Crystal	Space group	System	Method	Average volume per atom [Å³/atom]	experiment
monoclinic CuGaSSe	Cc	at 4 GPa	DFT (PBEsol)	18.9	-
orthorhombic intermetallic Y3Co6Sn5	Immm	-	DFT (PBE)	18.5	-
SnSi5C6	Pm	-1.5% biaxial strain in the (001) plane	DFT (PBEsol)	10.9	-
rhombohedral CuBiS3 (copper bismuth sulfide)	R-3c	at 6 GPa	DFT (PBEsol)	17.9	-
TmGd2Pd4Ge4	Immm	-	PBE+U	19.2	-
trigonal intermetallic Co2Pd	P-3m1	(0001)-plane biaxial strain: -1%	DFT (PBEsol)	11.8	-
monoclinic CoGe	C2/m	+1.6% biaxial strain in the (001) plane	DFT-LDA	12.8	-
monoclinic Al2Ga2SiO8	C2/m	-	DFT (PBEsol)	10.0	-
beta-bismuth arsenate	-	-	DFT (PBEsol)	12.7	volume 12.58 Å³/atom (diffraction)
rhombohedral HfZrMo4N6 (hafnium zirconium molybdenum nitride)	R3	-	PET-OMat-S (machine-learned potential)	10.8	-
beta-copper(I) bromide	-	-	GFN1-xTB (tight binding)	24.5	volume 23.77 Å³/atom (diffraction)
orthorhombic WTiO4 (tungsten titanium oxide)	Cmmm	+4.5% [100] uniaxial strain	DFT (PBE)	11.4	-
cubic perovskite SrNbO3	-	(001)-plane biaxial strain: -1%	DFT (PBE)	13.2	unstrained SrNbO3 (Pnma): volume 13.07 Å³/atom (diffraction)
MgNiB3O7	Cmme	-	PBE+U	8.5	-
orthorhombic RuCo2PdSi8 (ruthenium cobalt palladium silicide)	Pmmm	at 8 GPa	PET-OMat-S (machine-learned potential)	13.5	-
monoclinic Mo3GeSi5	Cm	-	PET-OMat-S (machine-learned potential)	13.8	-
orthorhombic TaNb3As2Bi2	Pmm2	-	DFT (PBE)	20.9	-
orthorhombic GeSi5	Imm2	at 6 GPa	GFN1-xTB (tight binding)	21.1	-
4H-zinc sulfide	-	-	DFT (PBEsol)	19.2	volume 19.81 Å³/atom (4-layer polytype, diffraction)
InVO4	I41/a	-1.5% uniaxial strain along [110]	MACE-MPA-0 (machine-learned potential)	11.4	unstrained InVO4 (Cmcm): volume 13.53 Å³/atom (diffraction)
TiNiSi2	P4/mmm	+0.75% biaxial strain in the (110) plane	PET-OMAD-S (machine-learned potential)	12.5	-
rhombohedral strontium titanate	R3m	-	DFT (PBEsol)	11.9	SrTiO3 (Pm-3m): volume 11.85 Å³/atom (diffraction)
Cu2CdSn	P-6m2	+2.4% biaxial strain in the (11-20) plane	DFT (PBEsol)	18.0	-
tetragonal YTiAl2O6 (yttrium titanium aluminum oxide)	I-42m	-	DFT (PBE)	9.9	-